Calculated properties

## chalcopyrite CuGaTe2, temperature: 300
HSE06 results
κ_L along c at room temperature (HSE06, phonon BTE): 10.32 W/(m K)
measured: thermal conductivity 8 W/(m K) (polycrystal, 295 K, laser flash with Dulong-Petit heat capacity)